Compound & Space group & Case & Method & Remark & Result & measured \\
\hline
ordered Zr₀.₅Ti₀.₅Si & Pmmm, #47 & external pressure of 3 GPa & PBE & - & near-Fermi-level density of states (DOS, window half-width ≈ 0.2 eV) 0.528 states/eV per atom; average Fermi velocity 4.561 10⁵ m/s & - \\
Sb₂Te₃ & Pnma, #62 & +2% (100) biaxial strain & LDA & - & volume per atom 32.5 Å³/atom & unstrained Sb2Te3 (R-3m): volume 31.97 Å³/atom (302 K, diffraction) \\
SnNiCo₂ & F4̄3m, #216 & - & PBEsol & - & near-Fermi-level density of states (DOS, window half-width ≈ 0.2 eV) 1.579 states/eV per atom; average Fermi velocity 1.758 10⁵ m/s; spin polarisation in the vicinity of the Fermi level -68.84 %; maximum local spin moment 1.476 μ_B & - \\
SnHfSi₂O₈ & I4̄m2, #119 & - & PBEsol & - & volume per atom 10.7 Å³/atom & - \\
AlAg₂Li & P4/mmm, #123 & +0.5% (001) biaxial strain & MACE-MPA-0 (machine-learned potential) & - & volume per atom 16.1 Å³/atom & unstrained AlAg2Li (Fm-3m): volume 15.74 Å³/atom (diffraction) \\
SnSi7 & P3m1 & -1% biaxial strain in the (0001) plane & PET-MAD-S 1.6 (machine-learned potential) & - & volume per atom 21.5 Å³/atom & - \\
GaInNSb & Pmc2₁, #26 & -2% [001] uniaxial strain & LDA & - & calculated energy gap 0.00 eV & - \\
CoC & Pnma, #62 & using the CoB cell parameters & r2SCAN & - & calculated energy gap 0.00 eV & - \\
AuPd & R3̄m, #166 & +1.5% (0001) biaxial strain & revPBE & - & volume per atom 17.3 Å³/atom & - \\
NbTiGe₂Si₂ & C2, #5 & -1.6% (100) biaxial strain & PET-MAD-S 1.6 (machine-learned potential) & - & strain energy 8.559 meV/atom; average in-plane stress (σ_xx + σ_yy)/2 (tensile > 0) -5.809 GPa & - \\
PdPtSe₂S₂ & - & 2D form & PBE & - & effective mass of electrons 0.66 m0 & - \\
MnFe3Pt4 & I4/mmm & - & PBE & not the ground state & net magnetization 1.71 μB per atom & - \\
CsAu & Pm-3m & -0.75% uniaxial strain along [111] & LDA & doubtful & ε_s 9.9 & - \\
TaGe & F4̄3m, #216 & - & PBEsol & - & near-Fermi-level density of states (DOS, window half-width ≈ 0.2 eV) 0.805 states/eV per atom; average Fermi velocity 3.916 10⁵ m/s & - \\
GeSi₃C₃Sn & P3m1, #156 & external pressure of 3 GPa & TPSS & - & volume per atom 13.9 Å³/atom & - \\
Fe3Co2Ni & Cmmm & +0.75% biaxial strain in the (010) plane & PBE & - & calculated energy gap 0.00 eV & - \\